Calculated properties

At the r2SCAN+D3(BJ) level, orthorhombic WTe2 shows a volume per atom of 26.1 Å3/atom.
At the DFT (r2SCAN) level, PbSi4 [Imm2] shows a volume per atom of 23.4 Å3/atom.
According to DFT-PBEsol, CdTlBr3 [Pnma] has a volume per atom of 29.1 Å3/atom. Experimentally, CdTlBr3 (Pnma) has a volume of 29.86 Å³/atom (diffraction).
At the hybrid DFT (HSE06) level, BiLaO4 [C2/c] shows a volume per atom of 14.7 Å3/atom.
At the HSE12s level, Al3NiRh2 [P4/mmm] shows a volume per atom of 12.5 Å3/atom.
According to DFT-PBEsol, NiLaSi2 [R-3m] has a volume per atom of 17.8 Å3/atom.
At the hybrid DFT (HSE06) level, W4Nb [I4/m] shows a volume per atom of 16.1 Å3/atom.
At the DFT-PBEsol level, GaIn4As5 [I-4] shows a volume per atom of 27.0 Å3/atom.
At the CHGNet 0.3.0 (machine-learned potential) level, SnPb5S6 [C2/m] shows a volume per atom of 26.9 Å3/atom.
At the DFT-PBEsol level, half-Heusler ZrPdGe [F-43m] shows a volume per atom of 18.8 Å3/atom.
According to SevenNet-l3i5+D3(BJ) (machine-learned potential), AlScYLaO6 [R3] has a volume per atom of 12.4 Å3/atom.
According to PET-MAD-S 1.6 (machine-learned potential), Hg2Ag3LiSi2Se8 [P1] has a volume per atom of 25.5 Å3/atom.
According to HISS, Pd12Ti3Zr [P-3m1] has a volume per atom of 14.9 Å3/atom.
According to r2SCAN+rVV10, GaInCo4Y4 [C2] has a volume per atom of 19.0 Å3/atom.
At the DFT (r2SCAN) level, RhCu2 [P-3m1] shows a volume per atom of 12.4 Å3/atom.
At the DFT-PBEsol level, Al2AgCuCo [Cmcm] shows a volume per atom of 14.0 Å3/atom.